Simulation summary

When the (11-20) facet of HgZn2Se2Te in No. 156 (film thickness 4.2 Å) is calculated with PBEsol, the calculated minimum direct band gap is 1.843 eV. We ran r2SCAN on the (10-10) facet of Ti2PtAl3 in No. 194 (film thickness 13.4 Å) (remark: doubtful) and found that its work function φ is 3.99 eV. We ran HSE06 on a thin film exposing the (100) face of AgZn2GaS4 (approximately 11 Å in thickness, {110}-oriented with respect to the parent tetragonal axes) and found that its calculated minimum direct band gap is 2.676 eV. When the (100) facet of Cu2SiSe3 in No. 36 (film thickness 17.2 Å) is calculated with LDA (remark: doubtful: it includes the strain energy of another functional's geometry), the surface energy is 0.37 J/m^2. When NaLiRaSnSe4 in No. 82 is calculated with PET-MAD-S 1.6 (machine-learned potential), the bulk modulus K is 29 GPa. We ran vdW-DF2 on Cs8AgAuBr6 in No. 71 and found that its cell volume per atom is 50.0 Å³ per atom. When La replacing Y (LaY) (site 3 of 3) in Y5ScN6 in No. 12 (1 of 15 replaced) is calculated with HSE06, the calculated maximum gap around the Fermi energy is 1.130 eV and the calculated energy separation between the highest filled and lowest empty states is 1.130 eV. When a neutral Ag interstitial in Sr2CaAg2 in P4/mbm (30-atom cell, from the pure elements) is calculated with r2SCAN, the ΔE_f is 0.49 eV. When Sr2Rh3AgSb4 in No. 115 is calculated with SevenNet-0 (machine-learned potential), the ΔH_f is -0.66 eV per atom. We ran GAM on isoferroplatinum (FePt3) and found that its magnetic moment per atom is 1.21 μB per atom. In the lab, Fe0.25Pt0.75 (alloy, Fm-3m) shows a saturation moment per atom of 0.94 μB (4.2 K, magnetization). We ran PET-OMat-S (machine-learned potential) on Ti4CrGe3 in No. 140 and found that its bulk modulus K is 142 GPa. When the (11-20) surface of CaHfO3 in R-3 (8.3 Å film) is calculated with r²SCAN+D3(BJ)-ATM, the electron affinity is 1.98 eV. We ran AM05 on a thin film exposing the (101) face of CuGa2Te4 (roughly 10 angstroms thick, using the ordered phase's crystallographic axes) and found that its work function φ is 4.92 eV. We ran TASK on the (010) facet of CrGa2Sb2 in No. 72 (film thickness 17.5 Å) and found that its magnetic moment per atom is 0.59 μB per atom. We ran r2SCAN on the (10-10) facet of Y2RuFe3 in No. 194 (film thickness 8.7 Å) and found that its magnetic moment per atom is 1.27 μB per atom. We ran PBEsol on Ba2S5O in No. 5 (remark: doubtful: it relaxed to a cell whose proportions differ from the given one's by over 8%) and found that its orientationally averaged electronic relative permittivity ε_r,∞ is 5.110 and its isotropically averaged refractive index n(λ → ∞) is 2.260.